DFT results

LDA predicts that Cd3SSe2 [Imm2, No. 44] has an energy of formation of -0.6 eV/atom. GFN1-xTB (tight binding) gives wurtzite InN [P63mc, No. 186] (remark: without LO-TO splitting) a top optical phonon of 432 cm-1. Experimentally, InN (F-43m) has a highest zone-centre phonon of 457 cm⁻¹ (film, Raman scattering). PBE predicts that SnGe [Fm-3m, No. 225] (remark: without LO-TO splitting) has a top optical phonon of 126 cm-1. MACE-MPA-0 (machine-learned potential) predicts that TiSi [Cmmm, No. 65] (+2% axial strain in the [010] direction) (remark: without LO-TO splitting) has a top optical phonon of 380 cm-1.